First-principles data

* ordered W0.75Mo0.25Se1.5Te0.5 in Pm, #6, -2.4% biaxial strain in the (001) plane: GLLB-SC calculated lowest direct bandgap 1.198 eV
* ordered PbHf0.5Ti0.5O3 in Fm-3m, #225, -1% biaxial strain in the (001) plane: r2SCAN calculated lowest direct bandgap 2.927 eV
* ordered Sn0.5Si0.5O2 in P2_1, #4, +3% biaxial strain in the (001) plane: HSE06@PBE calculated lowest direct bandgap 4.979 eV
* N2O3Zr3 in Cmcm, #63, +1% uniaxial strain along [001]: PBE calculated lowest direct bandgap 2.939 eV
* BiNbO6Pb2 in Amm2, #38: HSE06@PBE calculated lowest direct bandgap 2.901 eV
* AlCl6Cs2Na in Fm-3m, #225: HSE06 calculated lowest direct bandgap 5.596 eV
* Li2TaNbO6 in P4/m: PBE calculated lowest direct bandgap 2.414 eV
* In4AlBN6 in P3m1: PBEsol (remark: doubtful: the gap is so narrow that the bands may be crossed or inverted) calculated lowest direct bandgap 0.100 eV
* ordered W0.5Mo0.5Te2, atomically thin sheet, +0.8% biaxial strain in its plane: WC calculated lowest direct bandgap 1.013 eV
* Al2B2N3P in Pmm2, #25, at 0.5 GPa: HSE06@PBE calculated lowest direct bandgap 2.698 eV
* Hg4SSeTe2 in P-42m: r2SCAN0 (remark: doubtful: the run may have ended in a false, metastable or unconverged electronic or spin state) calculated lowest direct bandgap 0.525 eV
* HfO5Pb2Zn in P3m1, #156: rev-vdW-DF2 (remark: doubtful: the gap is so narrow that the bands may be crossed or inverted) calculated lowest direct bandgap 0.360 eV
* K3TaNb2O9 in Cmmm, +1% uniaxial strain along [010]: PBEsol calculated lowest direct bandgap 1.940 eV
* Pb3GeSSe2Te, sheet, +0.75% uniaxial strain along a shortest lattice vector: GLLB-SC calculated lowest direct bandgap 1.936 eV
* InGaP2 in P-4m2: HSE06@PBE calculated lowest direct bandgap 1.538 eV; vs expt.: InGaP2 (alloy, F-43m): band gap 1.9 eV (295 K)
* BiLi3O4 in Pmn2_1, #31: LDA calculated lowest direct bandgap 1.298 eV